First-principles data

According to r²SCAN, tetragonal FeCoPt₂ [P4/mmm] has an E_form of -0.2 eV atom⁻¹.
According to r²SCAN, the orthorhombic Pr₂Ni₂Sn (1 1 2) surface [Immm] has a r2SCAN molecular adsorption energy of N₂ of -0.99 eV.
According to derived from a search for surface states (r²SCAN), tetragonal Ba₃In₂O₅F₂ [I4/mmm] has a semilocal E_g(surface)/E_g(bulk) of 100 %.
When MgAl2O4 (Fd-3m) is measured, the static permittivity is 8.3 (spinel, ceramic, at 1 MHz). According to HSE, magnesium aluminate spinel [Fd3̄m] has a static dielectric constant ε_0 of 8.
At the r²SCAN+rVV10 level, trigonal Lu₃BiSe₂ [P3̄m1] shows a minimum site-exchange energy of two unlike atoms of 4.92 eV.
At the r²SCAN level, hexagonal LuGaO₃ [P6₃cm] shows an ion-clamped dielectric constant (r²SCAN) of 3.96.
At the optB86b-vdW level, monoclinic K₂Pt₂Ge [C2/c] (no spin) shows an E_form of -0.3 eV atom⁻¹.
At the r²SCAN+rVV10 level, monoclinic Ba₃IrIn [P2₁/c] shows a shear elastic modulus of 10 GPa and a Young modulus of 27 GPa.
According to r²SCAN, the cubic PdSbTe (1 0 0) surface [P2₁3] (remark: on (100), O next to Sb, H to Pd) has a dissociation barrier of adsorbed H₂O (r2SCAN) of 1.44 eV, a kinetic barrier to dissociative adsorption of H₂O gas with the r2SCAN meta-GGA of 1.24 eV, a r2SCAN energy of H₂O fragments coadsorbed on neighboring sites of 0.59 eV and a H₂O dissociation TS energy (r2SCAN) of 1.24 eV.
In the lab, Ba2CoO4 (monoclinic, P21/c) shows an ordered moment of 2.69 μB (single crystal, for Co, 5 K, single-crystal neutron diffraction). At the r²SCAN level, orthorhombic Ba₂CoO₄ [Pnma] shows a maximum local moment m_max of 2.90 μ_B, a saturation magnetization of 0.00 T and an energy by which FM order is favored over the best competing order of -19.4 meV per magnetic atom.
At the r²SCAN+rVV10 level, Bi4GeTe6S [P-3m1] shows a mass per unit volume of 7.33 g cm⁻³, a formation energy with respect to competing phases of 18 meV/atom and a cohesion energy of 2.95 eV atom⁻¹.
According to the study of doping limits (r²SCAN+rVV10, against HSE06's band edges), Ag2CdSiSe2S2 [C2] has an n-type doping limit (E_CBM − E_F) of 0.72 eV and a VBM-referenced Fermi energy at the hole-doping limit of 0.29 eV.
According to r²SCAN, cubic LiMgPdSn [F4̄3m] has a net magnetic moment μ of 0.0 Bohr magnetons per atom.
At the r²SCAN level, the (01-15) surface of Sc5SbTe4 [R-3m] shows a surface energy γ of 0.8 J m-2.
At the r²SCAN level, monoclinic Co₄ZnGa₁₁ [P2/m] shows a computed band-gap energy of 0.0 eV.
At the r²SCAN level, the tetragonal ZrAg₂Si₂ (1 1 2) surface [I4/mmm] shows a surface energy γ of 0.9 J m-2.
At the r²SCAN level, the hexagonal SrRh₆As₄ (101̄0) surface [P6̄m2] shows a surface energy γ of 1.3 J m-2.
According to r²SCAN+rVV10, the inverse perovskite Sc₃InC (2 1 0) surface has a surface energy γ of 2.2 J m-2.
At the r²SCAN+U+rVV10 level, rhombohedral PTO (PbTiO₃) [R3̄] shows a net magnetic moment μ of 0.0 Bohr magnetons per atom.
At the r²SCANh level, cubic Mg₂₆GeSe₂₇ [Fm3̄m] shows an E_form of -1.4 eV atom⁻¹.
At the r²SCAN level, interstitial H in Nb5In2 [C2/m] shows a binding energy of a single interstitial H atom of 0.52 eV, a lattice volume expansion due to a single hydrogen interstitial of 2.7 Å^3 and a ΔM_tot of the cell on adding one H atom of 0.00 μ_B.
At the r²SCAN+rVV10 level, the orthorhombic Ho₃AlC₃ (2 0 1) surface [Pmma] shows a surface energy γ of 1.8 J m-2.
According to r²SCANh, TlTiWO5F [Ima2] has a computed band-gap energy of 4.2 eV.
At the r²SCAN level, the (20-3) surface of Ti5Al2 [C2/m] shows a work function of 3.9 eV.